Calculated properties

Q: What does HSE03 give for FeTe (iron telluride) (No. 67)?
A: The net spin moment is 0.00 μB per atom.

Q: What does r2SCAN give for LiPb2ReO6 (Fm-3m)?
A: The average volume per atom is 12.4 A^3/atom.

In the lab, TlSbO3 (P6322) shows a volume of 17.40 Å³/atom (diffraction).
Q: What does PBE give for TlSbO3 (No. 148) (remark: doubtful)?
A: The average volume per atom is 21.0 A^3/atom.

Q: What does PBEsol give for AsAlNSb (No. 160)?
A: The formation energy is 0.35 eV per atom.

Task: estimate the r2SCAN result for RuNiGa2 (No. 123) (remark: doubtful: it includes the strain energy of another functional's geometry).
Answer: formation energy -0.38 eV per atom

Task: estimate the PBE result for BaPbZr2O6 (Pmm2).
Answer: CBM effective mass 0.70 m_e

Task: estimate the r2SCANh result for ordered SrZr0.5Ti0.5O3 (No. 87).
Answer: computed bandgap 3.87 eV

Experiment gives Mg0.5Zn0.5O (alloy, P63mc) a band gap of 4.5 eV (film).
Task: estimate the PBE0@PBE result for ordered Mg0.5Zn0.5O (No. 160).
Answer: computed lowest direct bandgap 4.072 eV

Task: estimate the PBE+U result for Gd2PbGe2 (P4/mbm).
Answer: average volume per atom 24.9 A^3/atom

Task: estimate the MACE-MPA-0 (machine-learned potential) result for ZrPtSiP (P4/nmm) (remark: without LO-TO splitting).
Answer: ω_max(Γ) 266 1/cm

Task: estimate the PBEsol result for a sheet of Sb4S3SeTe2 (remark: without LO-TO splitting).
Answer: ω_max(Γ) 254 1/cm

Task: estimate the AM05 result for PbCdS2 (No. 166).
Answer: formation energy -0.46 eV per atom

Q: What does optB88-vdW give for ordered Zr0.75Ti0.25O2 (No. 38) (-1.5% uniaxial strain along [100], other dimensions held) (remark: doubtful)?
A: The CBM effective mass is 2.38 m_e.

When NaVS2 (R3m) is measured, a = 3.346, c = 21.02 Å (diffraction).
Q: What does PBE give for NaVS2 (No. 160)?
A: The unit cell dimension a is 3.570 Å, the c lattice constant is 20.02 Å, the theoretical density is 3.112 g/cm3, the average nearest-neighbor distance is 2.556 Å and the shortest distance between vanadium and a neighbouring atom is 2.459 Å.

Q: What does PBEsol give for ScPO4 (scandium phosphate) (No. 82) (on the lattice of AlPO4) (remark: without LO-TO splitting)?
A: The ω_max(Γ) is 1005 1/cm.

Q: What does SevenNet-0 (machine-learned potential) give for SbScAl2O6 (No. 146)?
A: The formation energy is -2.63 eV per atom.

Task: estimate the PBEsol result for Be3MgS3Se (No. 160).
Answer: average volume per atom 16.7 A^3/atom

Task: estimate the Tersoff (force field) result for wurtzite Si0.5Ge0.5 (No. 186).
Answer: arithmetic mean of the Voigt and Reuss shear moduli 56.95 GPa, isotropic Young's modulus in the Voigt–Reuss–Hill (VRH) scheme 140.1 GPa and ΔE relative to Cm 0.32 meV atom⁻¹

Task: estimate the r2SCAN result for fluorite-type PtIn2.
Answer: D(E) averaged from about 0.2 eV below to about 0.2 eV above E_F 0.366 states/eV per atom and ⟨v_F⟩ 11.84 10⁵ m/s

Task: estimate the r2SCAN result for HfSiC2 (No. 160) (remark: doubtful).
Answer: CBM effective mass 0.64 m_e

Task: estimate the r2SCAN result for NbTi3O8 (No. 10).
Answer: ΔE relative to C2/m -1.00 meV atom⁻¹

Task: estimate the PBE result for FePtAs (No. 189) (-3.6% biaxial strain in the (0001) plane, other dimensions held).
Answer: average nearest-neighbor distance 2.459 Å, shortest Fe–X distance (X in the first shell) 2.483 Å and longest Fe bond length in the first coordination shell 2.852 Å

Task: estimate the PBEsol result for K2Hg2BiSb (No. 187) (at 3 GPa).
Answer: unit cell dimension a 4.834 Å, theoretical density 7.452 g/cm3, average nearest-neighbor distance 3.042 Å, shortest Sb–X distance (X in the first shell) 2.791 Å, longest Sb bond length in the first coordination shell 2.791 Å and volume change -14.42 %

Task: estimate the PBE result for hcp Ag (P63/mmc) (started as hcp).
Answer: D(E) averaged from about 0.2 eV below to about 0.2 eV above E_F 0.293 states/eV per atom, ⟨v_F⟩ 13.12 10⁵ m/s and E − E_fcc 0.65 meV atom⁻¹